First-principles data

According to r²SCAN, cubic Ni2AgSn in No. 225 has an average volume per atom of 14.3 Å3/atom. At the LDA level, monoclinic Zr3Ge3N8 in No. 5 (remark: doubtful: it includes the strain energy of another functional's geometry) shows a heat of formation of -1.04 eV/atom. At the PBE+D3(BJ) level, BiCl3 in P-31m shows an average volume per atom of 31.2 Å3/atom. Experimentally, BiCl3 (Pna21) has a volume of 27.58 Å³/atom (diffraction). According to PBEsol, monoclinic TaWMo6 in No. 6 (+1% biaxial strain in the (001) plane, other dimensions held) has a density of states within about 0.2 eV of the Fermi energy of 0.553 states/eV per atom, an energy difference ΔE with respect to the unstrained lattice of 5.551 meV per atom and a mean in-plane stress (negative in compression) of 6.007 GPa. At the AM05+U level, monoclinic TiSi2O6 in No. 5 (-1.6% biaxial strain in the (001) plane) shows an average volume per atom of 15.0 Å3/atom. At the PBEsol level, VMoCo2Si2 in Pmn21 (+1.5% biaxial strain in the (001) plane) shows an average volume per atom of 12.2 Å3/atom. At the r²SCAN level, rhombohedral CdSiN2 in No. 160 shows an average volume per atom of 12.2 Å3/atom. According to LDA, rhombohedral ordered Mg0.375Cd0.625Se0.25Te0.75 in No. 160 has an electron effective mass m* of 0.12 m0. At the PET-OMat-S (machine-learned potential) level, InAlPAs in Pmm2 (at 1 GPa) shows an average volume per atom of 24.4 Å3/atom. According to HSE03, an isolated sheet of PtZrTiS6 (on the lattice of HfZrTiS6) has a valence band maximum below the vacuum level of 6.80 eV. According to LDA, tetragonal ordered HfSn0.5Si0.5O4 in No. 119 has a hole effective mass (harmonic mean over directions) of 3.463 m0. According to PET-MAD-S 1.6 (machine-learned potential), CuAu-ordered GaAlAs2 in P-4m2 has a G_VRH of 39.93 GPa, a VRH Young's modulus of 99.84 GPa, a Poisson's ratio from the Hill-averaged bulk and shear moduli of 0.250, a calculated Vickers hardness (empirical relation) of 6.030 GPa, an aggregate compressional wave velocity V_P of 5.176 km s⁻¹ and a transverse wave speed c_T in a polycrystalline solid of 2.988 km s⁻¹. At the PBE+D3 level, Ga3AsSb2 in P3m1 (+3% biaxial strain in the (0001) plane) shows an average volume per atom of 29.0 Å3/atom. At the PBEsol level, orthorhombic ordered NiGe0.5Si0.5 in No. 31 (+1.2% uniaxial strain along [001]) shows a density of states within about 0.2 eV of the Fermi energy of 0.293 states/eV per atom. According to HSE06, an isolated sheet of CdBr2 has a valence band maximum below the vacuum level of 7.93 eV. According to PBEsol, trigonal ordered HgS0.5Se0.5 in No. 156 has a lowest zone-center optical phonon frequency (negative if imaginary) of 19.51 cm-1.